Simulation summary

cubic perovskite strontium metasilicate, Bi incorporated on the Sr sublattice, site fraction 1/8 / HSEsol / computed largest spacing between adjacent energy levels near the Fermi level 4.314 eV / computed E_LUMO − E_HOMO 0.000 eV
scheelite-type scandium vanadate (space group I41/a), As incorporated on the vanadium sublattice, site fraction 1/8 / DFT-HSE06 / computed largest spacing between adjacent energy levels near the Fermi level 4.112 eV / computed E_LUMO − E_HOMO 4.112 eV; vs measured: undoped ScVO4 (I41/amd): optical gap = 3.49 eV (77 K, lowest band of the luminescence excitation spectrum)
palmierite-type barium orthovanadate, Hf incorporated on the vanadium sublattice, site fraction 1/4 / GW (G0W0@r2SCAN) / computed largest spacing between adjacent energy levels near the Fermi level 4.075 eV / computed E_LUMO − E_HOMO 1.852 eV; vs measured: undoped Ba3V2O8 (R-3m): band gap = 3.8 eV (powder, diffuse reflectance)
Mg5Zn3O8 (space group P2/m), Ag incorporated on the Mg sublattice (site 3 of 3), site fraction 1/10 / DFT (LDA) (remark: doubtful: the moment doesn't fit the electron count, so bands are partly filled on this k-mesh) / computed largest spacing between adjacent energy levels near the Fermi level 1.281 eV / computed E_LUMO − E_HOMO 0.000 eV